| Compound | Space group | System | Theory | Remark | Result | experimental value |
|---|---|---|---|---|---|---|
| LaMgPd₂ | R3̄m, rhombohedral | - | PET-MAD-S 1.6 (machine-learned potential) | without LO-TO splitting | top zone-centre optical mode 271 cm^-1 | - |
| YNi3Si2 | P6/mmm | - | PBEsol | - | D(E) averaged from about 0.2 eV below to about 0.2 eV above EF 0.748 states/eV per atom | - |
| Ag₂LiSbSe₄ | P4̄2m, tetragonal | - | PBEsol | doubtful | static relative permittivity 5.9 | - |
| Co₃Ni | P6̄m2, hexagonal | +1% biaxial strain in the (0001) plane | MEAM (force field) | - | strain energy Es 2.486 meV/atom; mean in-plane stress (negative in compression) 3.535 GPa | - |
| Ge₄HfTa₄TiZr₂ | P4mm, tetragonal | +1% uniaxial strain along [100] | OFR2 | - | D(E) averaged from about 0.4 eV below to about 0.4 eV above EF 0.530 states/eV per atom | - |
| 3R-tungsten disulfide | R3m, rhombohedral | +1.5% shear strain between [1-100] and [11-20] | rev-vdW-DF2 | - | hole effective mass (harmonic mean over directions) 0.678 m0; strain energy Es 1.184 meV/atom; stress in shear 1.411 GPa | WS2 (single layer, P63/mmc): hole mass = 0.4 m_e (monolayer, film, 110 K, ARPES) |
| LaMnNSi | P4/nmm, tetragonal | -2.4% uniaxial strain along [001] | HSE06 | - | net spin moment 0.71 μB per atom | - |
| Co₄NbTa | P3̄m1, trigonal | - | PBEsol+SOC | - | net spin moment 0.40 μB per atom | - |
| La₃N₂Sn | I4/mmm, tetragonal | at 2 GPa | PBEsol | - | V/N 23.2 Å^3/atom | - |
| Ni₂Np | R3̄m, rhombohedral | +1.5% uniaxial strain along [0001], other dimensions held | r2SCAN | - | net spin moment 0.00 μB per atom | unstrained Ni2Np (Laves phase, Fd-3m): saturation moment per atom = 0.367 μB (polycrystal, 5 K, extrapolated to saturation) |
| Ge5Si8C | R3m | - | SevenNet-0 (machine-learned potential) | - | V/N 20.0 Å^3/atom | - |
| VCrN | P-31m | - | r2SCAN | - | ΔEf -0.66 eV per atom | - |
| SSe₇Sn₂Ta₂ | P3m1, trigonal | - | r2SCAN+D3(BJ) | - | ΔEf -0.66 eV per atom | - |
| Mg2HfZrN4 | P2/m | +1% biaxial strain in the (001) plane | GLLB-SC | - | computed bandgap energy 2.64 eV | - |
| Ag₂Cd₃P₄Zn₂ | P3̄m1, trigonal | - | PBEsol | - | ΔEf 0.09 eV per atom | - |
| Mn5Co6Ge | Immm | -2% uniaxial strain along [001] | PBEsol | - | net spin moment 1.74 μB per atom | - |